Simulation summary

crystal & symmetry & system & theory & remark & bulk modulus K [GPa] & expt. \\
\hline
AuIn2 & Fm-3m & - & DFT (LDA) & - & 79 & - \\
TaTi$_3$Si$_4$ & #47 & - & PET-OMAD-S (machine-learned potential) & - & 141 & - \\
C7Si5 & C2 & - & GFN1-xTB (tight binding) & - & 223 & - \\
Sn$_3$GeO$_8$ & #65 & - & DFT-PBE & - & 177 & - \\
ZnMnSSe & #160 & - & PET-OMat-S (machine-learned potential) & not the ground state & 69 & - \\
Tl$_4$VSnF$_{12}$ & #164 & - & MACE-MPA-0 (machine-learned potential) & - & 25 & - \\
fcc elemental silver & - & - & SevenNet-0 (machine-learned potential) & - & 91 & bulk modulus = 100.7 GPa (298 K, isothermal) \\
HfMoTiN$_3$ & #156 & - & PET-OMat-S (machine-learned potential) & - & 250 & - \\
HfSi$_5$N$_8$ & #216 & - & PET-OMAD-S (machine-learned potential) & - & 284 & - \\
diaspore (HAlO2) & Pnma & - & DFT-PBE & - & 142 & bulk modulus = 145.3 GPa (ultrasonics by Haussühl) \\
pyrite-type platinum diarsenide & - & - & DFT-PBEsol & - & 156 & bulk modulus = 224 GPa (cubic pyrite, powder, synchrotron X-ray diffraction in diamond anvil cell) \\
Ta$_2$WAl$_9$ & #69 & - & MACE-MPA-0 (machine-learned potential) & - & 161 & - \\
Ti$_2$AgCu$_3$ & #156 & - & SevenNet-0 (machine-learned potential) & - & 106 & - \\
ZrTiNb$_2$N$_4$ & #160 & - & PET-OMat-S (machine-learned potential) & - & 260 & - \\
GaBP$_2$ & #187 & - & rVV10 & - & 50 & - \\
inverse perovskite Ba$_3$PbO & - & - & WC & - & 40 & - \\
TlIn3N4 & P3m1 & - & GFN1-xTB (tight binding) & - & 72 & - \\
Al$_5$P$_3$Sb$_2$ & #160 & - & PET-OMat-S (machine-learned potential) & - & 63 & - \\
Ba$_2$ZrSnO$_6$ & #225 & - & rigid-ion Morse (force field) & - & 166 & - \\
Ru5Co3Ni2 & Cmmm & - & MACE-MPA-0 (machine-learned potential) & - & 261 & - \\
alpha-titanium & - & - & DFT-r2SCAN & - & 118 & bulk modulus = 108.4 GPa (α (hcp), 293 K) \\
cubic perovskite caesium cadmium chloride & - & - & DFT-r2SCAN & - & 36 & - \\
Sr$_5$Ge$_3$H & #140 & - & PET-OMAD-S (machine-learned potential) & - & 32 & - \\
Pd$_3$Fe & #221 & fixed Co$_3$Fe cell & PET-OMat-S (machine-learned potential) & - & 661 & Pd3Fe (atomically ordered cubic (Cu3Au type), Pm-3m): bulk modulus = 183 GPa (high-pressure powder neutron diffraction) \\